DFT results

Task: estimate the r2SCAN result for α-Sr2VO4 [I4/mmm].
Answer: volume 13.1 Å³ per atom
When it is measured, the volume is 13.22 Å³/atom (diffraction).

Task: estimate the PBEsol result for GeSnSTe [P4/mmm].
Answer: volume 25.5 Å³ per atom

Q: What does r²SCAN+D3(BJ) give for C10H8FNO2S [P-1]?
A: The volume is 10.2 Å³ per atom.
In experiments on C10H8FNO2S (P-1), the volume is 10.51 Å³/atom (113 K, diffraction).

Task: estimate the SevenNet-l3i5 (machine-learned potential) result for ZrCa2O4 [I4/mmm].
Answer: volume 14.9 Å³ per atom